crystal	symmetry	case	experiment	theory	remark	result
Ca2Pd2Al	C2/c, no. 15	-	-	r2SCAN	-	line resistivity at 8 nm linewidth and 300 K (square cross-section, r2SCAN with any spin-orbit coupling correction) 34.9 μΩ-cm; electron transport relaxation time τ_tr at room temperature (Drude model, r2SCAN, incl. any SOC correction) 28.2 fs; phonon contribution to the resistivity at 77 K from Ziman's formula with the r2SCAN functional and any spin-orbit coupling (SOC) correction 3.15 μΩ-cm; plasma energy ħω_p calculated with r2SCAN, including any SOC shift 2.96 eV; d ln ρ_e-ph/dT at room temperature (r2SCAN, SOC-corrected where applicable) 0.364 % per K; maximum-to-minimum directional resistivity ratio from r2SCAN with any spin-orbit coupling correction 3.29
D019 Fe3Ge	P63/mmc	-	-	r2SCAN	-	compression modulus 143 GPa
Sc2ZrC2	P-3m1, no. 164	-	-	r2SCAN	the magnetic order is undecided	maximum local magnetic moment 0.05 Bohr magnetons; saturation magnetic polarisation J_s 0.06 T; absolute value of the spin polarization at E_F 29 %
Rb2NaCrCl6	Fm-3m, no. 225	-	-	HSE06	-	net spin moment 0.00 μ_B/atom
alpha-iodic acid	-	-	-	HSE06+D3	-	net spin moment 0.00 μ_B/atom
CdZn2S3	Cc, no. 9	-	-	r2SCAN	-	r2SCAN phonon thermal conductivity in the a direction at room temperature from Boltzmann transport theory 11.09 W m⁻¹ K⁻¹; κ_lat,b (300 K, BTE, r2SCAN) 9.83 W m⁻¹ K⁻¹; lattice thermal conductivity κ_L in the c direction at room temperature from the phonon BTE with the r2SCAN functional 10.74 W m⁻¹ K⁻¹; phonon mean free path at 50% cumulative lattice thermal conductivity at room temperature (BTE, r2SCAN) 228.4 nm; isotropic average of the lattice thermal conductivity tensor at room temperature without isotopic disorder (phonon Boltzmann equation, r2SCAN meta-GGA) 10.85 W m⁻¹ K⁻¹; 4-phonon to total scattering rate ratio τ_4ph⁻¹/τ_tot⁻¹ for heat-carrying modes at room temperature (r2SCAN) 17.4 %
TlBSe3	Cc	-	-	perturbation theory (r2SCAN)	-	high-frequency dielectric constant used as input to AMSET 7.7
LuMoO4	P-1, no. 2	-	-	r2SCAN+rVV10	-	lowest optical phonon frequency at Γ 109 cm⁻¹; highest zone-centre vibrational frequency including the LO shift 848 cm⁻¹
Cs2PaF7	C2/c, no. 15	(20-1) surface	-	r2SCAN	-	surface energy 0.20 J m-2
Y5Hg4Tl	P4/mmm, no. 123	-	-	r2SCAN	-	compression modulus 71 GPa
Cs2TcF6	P-3m1, no. 164	-	-	r2SCAN	-	rigidity modulus 12 GPa; Young's modulus 32 GPa
Ti10Ge3As3	P-62m, no. 189	-	-	r2SCAN	-	rigidity modulus 63 GPa; Young's modulus 165 GPa
α-Bi2O2(SeO3)	-	-	-	HSE06	-	computed minimum direct band gap 4.42 eV; computed band gap in the presence of spin-orbit coupling 3.78 eV; volumetric mass density 7.24 g/cm³; E_compound − E_competing phases -48 meV atom⁻¹
NaCu3O2	Ibam, no. 72	-	-	HSE06	-	lattice contribution to the a-axis thermal conductivity at room temperature (HSE06 + BTE) 4.17 W m⁻¹ K⁻¹; κ_L along b at room temperature (BTE, HSE06) 6.76 W m⁻¹ K⁻¹; component of the lattice thermal conductivity tensor along c at room temperature (DFT-HSE06, BTE) 8.23 W m⁻¹ K⁻¹; phonon mean free path at 50% cumulative lattice thermal conductivity at room temperature (BTE, HSE06) 21.9 nm; directionally averaged lattice thermal conductivity κ_L of the isotopically pure crystal at room temperature from the HSE06 phonon BTE 6.48 W m⁻¹ K⁻¹; fraction of the scattering of heat-carrying phonons arising from four-phonon (4ph) processes in an HSE06 Boltzmann transport calculation at room temperature 15.6 %
Sr3SbBr3	Pm-3m, no. 221	-	-	r2SCAN+rVV10	-	r2SCAN phonon thermal conductivity in the a direction at room temperature from Boltzmann transport theory 1.99 W m⁻¹ K⁻¹; κ_lat,b (300 K, BTE, r2SCAN) 1.99 W m⁻¹ K⁻¹; lattice thermal conductivity κ_L in the c direction at room temperature from the phonon BTE with the r2SCAN functional 1.99 W m⁻¹ K⁻¹; phonon mean free path at 50% cumulative lattice thermal conductivity at room temperature (BTE, r2SCAN) 8.2 nm; isotropic average of the lattice thermal conductivity tensor at room temperature without isotopic disorder (phonon Boltzmann equation, r2SCAN meta-GGA) 2.00 W m⁻¹ K⁻¹; τ_4ph⁻¹/τ_tot⁻¹ for heat-carrying modes (r2SCAN-BTE, T = 300 K) 28.4 %
BiInS2	P2_1/m, no. 11	-	-	r2SCAN	-	volume per atom 27.0 Å³ per atom
Pb2SeS	R-3m, no. 166	-	-	r2SCANh	-	net spin moment 0.00 μ_B/atom
Sc2(SeO3)2(SeO4)	P2_1/c, no. 14	-	volume = 14.50 Å³/atom (298 K, diffraction)	r2SCAN+rVV10	-	volume per atom 14.4 Å³ per atom
Fe4AlGe	C2/m, no. 12	element: Fe	-	r2SCAN	-	site-to-site spread in ⁵⁷Fe isomer shift (δ_max − δ_min) 0.02 mm/s; ⁵⁷Fe quadrupole splitting 0.26 mm/s
Ti6Ga2N	P4/mmm	(100) surface	-	r2SCAN	-	surface energy 1.81 J m-2
MgCdTeS	R3m, no. 160	-	-	r2SCAN's bands fitted to HSE06's (with spin-orbit coupling)	-	electronic band gap used (HSE06 hybrid functional, spin-orbit effects included) 1.30 eV
RhSbS	P2_13, no. 198	-	-	r2SCAN	-	enthalpy of formation -0.67 eV atom⁻¹
Ca2InGe2	P4/mbm, no. 127	-	-	r2SCAN	-	spin polarization of the current (negative for minority spin) 0.00 %; minimum directional plasma frequency 3.09 eV; ω_p (maximum over directions) 4.06 eV; resistivity × mean free path (ρλ) 22.1 10⁻¹⁶ Ω m²; best-axis resistivity scaling figure of merit ρ_0 × λ 21.1 10⁻¹⁶ Ω m²; product of bulk resistivity and mean free path along the least favourable axis 24.5 10⁻¹⁶ Ω m²
Ca3AgZn	P2_1/m, no. 11	-	-	revTPSS	-	volumetric mass density 3.41 g/cm³; density of states at the Fermi level 0.65 per eV per atom